First-principles data

Y6CoNi (Pmc2_1, no. 26) | DFT (r2SCAN) | volume 26.4 A^3/atom
pyrochlore La2Hf2O7 (Fd-3m, no. 227) | DFT (LDA) | volume 13.6 A^3/atom
La3Ni2Si2N3 (I4/mmm, no. 139) | r2SCAN+rVV10 | volume 15.8 A^3/atom
InSbTe4 (C2/m, no. 12) | HSE06+D3 | volume 29.3 A^3/atom
MgNi3B (Pm-3m, no. 221) | DFT-PBEsol | volume 11.1 A^3/atom
xenotime YPO4 | hybrid DFT (HSE06) | volume 12.0 A^3/atom; vs measured: volume 11.87 Å³/atom (diffraction)
telluronevskite (Bi3TeSe2) (P-3m1, no. 164) | r2SCAN+D4 | volume 32.0 A^3/atom
Ba4Ag3In (Pmm2, no. 25) | DFT (r2SCAN) | volume 37.6 A^3/atom
CuMgVO4 (Cmcm, no. 63) | r2SCAN+U | volume 11.1 A^3/atom
BaTi4Se8 (R-3m, no. 166) | r2SCAN+rVV10 | volume 27.0 A^3/atom
RbCaZrF7 (Cmcm, no. 63) | DFT (r2SCAN) | volume 16.4 A^3/atom
Hf (Im-3m) | DFT (r2SCAN) | volume 22.2 A^3/atom; vs measured: Hf (P63/mmc): volume 22.38 Å³/atom (diffraction)
RuAsTe (P21/c) | r2SCAN+rVV10 | volume 19.7 A^3/atom
CrB-type NbB (Cmcm) | DFT (r2SCAN) | volume 11.4 A^3/atom; vs measured: volume 11.39 Å³/atom (diffraction)
Sr2SiS4 (P2_1, no. 4) | r2SCANh | volume 24.7 A^3/atom
GdVO3 (Pnma, no. 62) | r2SCAN+U | volume 11.5 A^3/atom